DFT results

[rVV10] ScGeSbTe4 (space group No. 160), +2% (0001) biaxial strain: average volume per atom = 32 Å³/atom
[PET-OMat-S (machine-learned potential)] K2As2SnS6 (space group No. 147), -0.75% strain applied along the [11-20] axis: strain energy E_s = 0.251 meV per atom, uniaxial stress (+ tensile, − compressive) = -0.405 GPa
[DFT (PBE)] EuRu2GaAs (space group No. 107), +0.75% (001) biaxial strain: magnetization M = 1.4 μ_B/atom
[DFT-LDA] HgAg3 (space group No. 221), keeping the HgTi3 lattice (remark: without LO-TO splitting): highest phonon wavenumber at q = 0 (without LO–TO splitting) = 178 cm-1
[DFT (PBE)] vacancy-ordered double perovskite Rb2PtI6: average volume per atom = 43 Å³/atom [experiment: volume = 39.20 Å³/atom (diffraction)]
[DFT (PBEsol)] Ni2GeSi (space group Pmn21), -2% biaxial strain in the (001) plane: unit-cell parameter a = 3.304 Å, unit-cell parameter b = 5.146 Å, c-axis lattice parameter = 5.761 Å, ρ = 7.394 g/cm³, mean nearest-neighbor separation = 2.281 Å, d_min(Ge–first shell) = 2.315 Å
[DFT-LDA] Ca3Hg2 (space group P4/mbm): electronic density of states near the Fermi level (within about 0.2 eV) = 0.819 states/eV per atom
[DFT (PBE)] Hf3Zr3Al6C10 (space group P-3m1) (remark: doubtful: it includes the strain energy of another functional's geometry): formation energy = -0.6 eV atom⁻¹
[DFT-LDA] defect chalcopyrite CdGa2Te4 (space group I-4) (remark: doubtful): average high-frequency dielectric constant = 10.91, mean long-wavelength refractive index = 3.303 [experiment: refractive index = 3 (spectroscopic ellipsometry)]
[DFT (PBEsol)] Ru3Ni (space group P-6m2), +2% biaxial strain in the (0001) plane: electronic density of states near the Fermi level (within about 0.2 eV) = 0.979 states/eV per atom, average Fermi velocity = 4.090 10⁵ m/s, strain energy E_s = 19.19 meV per atom, average in-plane stress (σ_xx + σ_yy)/2 (tensile > 0) = 11.63 GPa
[optB88-vdW] zinc-blende GaAs (space group F-43m), +3% biaxial strain in the (001) plane: average volume per atom = 24 Å³/atom [experiment: unstrained GaAs (F-43m): volume = 22.59 Å³/atom (diffraction)]
[DFT (PBE)] Ga3AsSb2 (space group No. 44), -2.4% strain applied along the [100] axis: strain energy E_s = 4.323 meV per atom, uniaxial stress (+ tensile, − compressive) = -2.107 GPa
[HSE06@PBE] PbZnSSe (space group P3m1), at 4 GPa: calculated minimum direct band gap = 1.520 eV
[HSE06@PBE] HgZnS2 (space group P3m1), -1.2% biaxial strain in the (0001) plane: calculated minimum direct band gap = 1.432 eV
[B3LYP] 2H-WSe2, -3.6% [0001] uniaxial strain, lateral dimensions fixed: calculated energy band gap = 1.6 eV [experiment: unstrained WSe2 (P63/mmc): band gap = 1.23 eV]
[HSE06@PBE] InAl2P3 (space group P3m1): calculated minimum direct band gap = 2.740 eV